Computed values

[HSEsol] NiWO4 (P2/c), In substituting for Ni, 1 in 4 (remark: not the ground state): theoretical largest energy gap near the Fermi level = 3.191 eV, theoretical energy gap between occupied and unoccupied states = 0.000 eV, total magnetic moment per cell = 5 μ_B, maximum atom-resolved spin moment = 1.699 μ_B [measured: undoped NiWO4 (wolframite, P2/c): band gap 2.97 eV]
[DFT-LDA] AgHg2BS4 (Pmn21), Se substituting for S (site 3 of 3), 1 in 16: theoretical largest energy gap near the Fermi level = 0.660 eV, theoretical energy gap between occupied and unoccupied states = 0.660 eV
[HSE06 hybrid DFT] Cd3HgZn4Te8 (#160), vanadium dopant on a zinc site (site 2 of 4), sublattice concentration 1/12: theoretical largest energy gap near the Fermi level = 0.901 eV, theoretical energy gap between occupied and unoccupied states = 0.901 eV, total magnetic moment per cell = 3 μ_B, maximum atom-resolved spin moment = 2.708 μ_B
[HSE06 hybrid DFT] post-perovskite magnesium metagermanate (#63), Zn_Mg, sublattice concentration 1/6: theoretical largest energy gap near the Fermi level = 4.572 eV, theoretical energy gap between occupied and unoccupied states = 4.572 eV [measured: undoped MgGeO3 (Pbca): optical gap 5.68 eV (polycrystal, 295 K, diffuse reflectance)]
[HSE06 hybrid DFT] In2Al3P2As3 (#8), Sn_Al (next to 1 As and 3 P), sublattice concentration 1/15: theoretical largest energy gap near the Fermi level = 1.643 eV, theoretical energy gap between occupied and unoccupied states = 0.000 eV
[HSE06 hybrid DFT] cesium octahydrotriborate (CsB3H8) (#63): theoretical largest energy gap near the Fermi level = 7.171 eV, theoretical energy gap between occupied and unoccupied states = 7.171 eV
[HSE06 hybrid DFT] CdZnS2 (Pmm2): theoretical largest energy gap near the Fermi level = 2.314 eV, theoretical energy gap between occupied and unoccupied states = 2.314 eV
[B1WC] scheelite-type yttrium orthovanadate: theoretical largest energy gap near the Fermi level = 4.242 eV, theoretical energy gap between occupied and unoccupied states = 4.242 eV [measured: YVO4 (I41/amd): band gap 3.78 eV (optical absorption)]
[r2SCAN+D3(BJ)-ATM] Ga3Al5P2As6 (R3m): theoretical largest energy gap near the Fermi level = 1.462 eV, theoretical energy gap between occupied and unoccupied states = 1.462 eV
[r2SCAN+rVV10] strontium scandate (SrSc2O4) (#63), Bi_Sc, sublattice concentration 1/12: theoretical largest energy gap near the Fermi level = 2.449 eV, theoretical energy gap between occupied and unoccupied states = 2.449 eV
[DD-r2SCANH] IGZO (InGaZnO4) (#160): theoretical largest energy gap near the Fermi level = 4.036 eV, theoretical energy gap between occupied and unoccupied states = 4.036 eV [measured: InGaZnO4 (phase not stated): band gap 3.4 eV]
[HSE03] tetragonal SiS2 (I-42d): theoretical largest energy gap near the Fermi level = 3.997 eV, theoretical energy gap between occupied and unoccupied states = 3.997 eV
[HSEsol+SOC] chalcopyrite CdSnP2 (I-42d): theoretical largest energy gap near the Fermi level = 1.052 eV, theoretical energy gap between occupied and unoccupied states = 1.052 eV [measured: band gap 1.17 eV (chalcopyrite, 298 K, direct)]
[HSE06 hybrid DFT] hexagonal GeSb4Te7 (P-3m1), Cu substituting for Sb (site 2 of 2), 1 in 12: theoretical largest energy gap near the Fermi level = 0.554 eV, theoretical energy gap between occupied and unoccupied states = 0.000 eV [measured: GeSb4Te7 (amorphous): optical gap 0.5 eV (film, optical transmission)]
[r2SCAN meta-GGA] w-boron nitride (#186), As_N, sublattice concentration 1/36: theoretical largest energy gap near the Fermi level = 4.596 eV, theoretical energy gap between occupied and unoccupied states = 4.596 eV [measured: undoped BN (phase not stated): band gap 6.0 eV (indirect)]
[DD-RSH-CAM] perovskite yttrium scandate, Cr_Sc, sublattice concentration 1/8: theoretical largest energy gap near the Fermi level = 7.520 eV, theoretical energy gap between occupied and unoccupied states = 7.520 eV, total magnetic moment per cell = 3 μ_B, maximum atom-resolved spin moment = 2.676 μ_B [measured: YScO3 (amorphous): band gap 6.0 eV (film)]
[HISS] NaSr2RuO6 (P21/c), neutral Na-on-Sr antisite, 40-atom cell (remark: doubtful): theoretical largest energy gap near the Fermi level = 1.388 eV
[r2SCAN0] Sr3Fe3Si2NbO14 (P321), In substituting for Si, 1 in 6 (remark: not the ground state; doubtful: the k-mesh, or the interpolation on it, may be too coarse): theoretical largest energy gap near the Fermi level = 2.900 eV, theoretical energy gap between occupied and unoccupied states = 0.917 eV
[BEEF-vdW] ZnGa4As4S (R3m): theoretical largest energy gap near the Fermi level = 0.579 eV, theoretical energy gap between occupied and unoccupied states = 0.579 eV
[r2SCAN+D3(BJ)-ATM] InGaSSe (C2/m), neutral O interstitial, 24-atom cell: theoretical largest energy gap near the Fermi level = 1.526 eV, theoretical energy gap between occupied and unoccupied states = 1.526 eV
[LC-ωPBE] CaGa4O7 (#15), Ru_Ga (site 2 of 2), sublattice concentration 1/16: theoretical largest energy gap near the Fermi level = 8.093 eV, theoretical energy gap between occupied and unoccupied states = 8.093 eV, total magnetic moment per cell = 1 μ_B
[HSE06 hybrid DFT] double perovskite strontium aluminum tantalate, Cu_Ta, 25% Cu doping: theoretical largest energy gap near the Fermi level = 3.968 eV
[PBEsol+D3] In2Ga5P2As5 (#8), Vac_In^{0} (next to 1 As and 3 P), cell size N_atoms = 42: theoretical largest energy gap near the Fermi level = 0.467 eV, theoretical energy gap between occupied and unoccupied states = 0.000 eV
[HSE06 hybrid DFT] Cs5Nb2S4Br9 (#71), Vac_Br^{0} (site 3 of 3), cell size N_atoms = 40 (remark: doubtful): theoretical largest energy gap near the Fermi level = 1.703 eV